- Cd₃S₂Se [Immm, No. 71]: MS-B86bl (remark: doubtful: the gap is so narrow that the bands may be crossed or inverted) calculated bandgap 0.08 eV
- AuInS₂ [R3̄m, No. 166], +2% [0001] uniaxial strain, lateral dimensions fixed: HSE06 hybrid DFT calculated bandgap 1.61 eV
- Rb₂HfF₄Cl₂ [C2/m, No. 12]: HSE06 hybrid DFT calculated bandgap 7.32 eV
- SrScSn [P4/nmm]: GGA-PBEsol calculated bandgap 0.00 eV
- ordered Ga₀.₇₅Al₀.₂₅Sb [Amm2, No. 38]: evGW@r2SCAN calculated bandgap 1.14 eV
- CdZn₅STe₃Se₂ [Cm, No. 8]: HSE06 hybrid DFT calculated bandgap 1.67 eV
- CuHg₂GaTe₃S [Cm, No. 8], biaxially strained by +2.4% in the (001) plane: HSE06 hybrid DFT calculated bandgap 0.70 eV
- TiPtS₂Se₂ [P3m1, No. 156]: HSE06+D3(BJ) calculated bandgap 0.19 eV
- MgAg₂SiSe₄ [I4̄2m, No. 121], ε_[001] = +3%, uniaxial: r2SCAN meta-GGA calculated bandgap 1.17 eV
- In₂GaP₂As [I4̄m2, No. 119]: DFT-LDA calculated bandgap 0.18 eV
- Fr₄ZnSb₂ [R3̄m, No. 166]: HSE06 hybrid DFT calculated bandgap 0.93 eV
- ordered AlP₀.₅Sb₀.₅ [Pmc2₁, No. 26], biaxially strained by +0.5% in the (001) plane: PBE0 calculated bandgap 2.10 eV
- SrAu2Sn2 [I4/mmm], on the lattice of SrAu2Al2: HSE06 hybrid DFT calculated bandgap 0.00 eV
- In₂GaAlP₄ [Pmm2, No. 25], constrained to the In₂GaAlAs₄ lattice: evGW0@r2SCAN calculated bandgap 1.43 eV [measured: unstrained Al0.25Ga0.25In0.5P (alloy, F-43m): band gap 2.25 eV (disordered alloy, at direct-indirect crossover composition)]
- KSbO2 [C2/c]: TASK calculated bandgap 3.03 eV
- FeAl [Imma, No. 74], biaxially strained by +1% in the (001) plane: HSE06 hybrid DFT (remark: doubtful: it relaxed to a cell whose proportions differ from the given one's by over 8%) calculated bandgap 0.00 eV [measured: unstrained FeAl (Pm-3m): band gap 0 eV (metallic, no gap)]
- LaPt [P6₃/mmc, No. 194]: GGA-PBEsol calculated bandgap 0.00 eV [measured: LaPt (Cmcm): band gap 0 eV (a metal, no gap)]
- GaBNP [P3m1, No. 156]: PBE0@PBE calculated bandgap 2.02 eV
- ordered Si₀.₅Sn₀.₅ [Fmmm, No. 69]: PBEsol+D3(BJ) calculated bandgap 0.00 eV
- Rh2CdHg3 [Cmmm]: HSE06 hybrid DFT calculated bandgap 0.00 eV
- MgRh₂NiC [P4/mmm, No. 123], biaxially strained by -1.6% in the (110) plane: GGA-PBEsol calculated bandgap 0.00 eV
- LaInSe₂ [P2₁/m, No. 11]: HSE12 calculated bandgap 1.75 eV
- PdAuCuIn [F222, No. 22]: WC calculated bandgap 0.00 eV
- Hf₃SnO₈ [C2/m, No. 12]: HSE06 hybrid DFT calculated bandgap 4.51 eV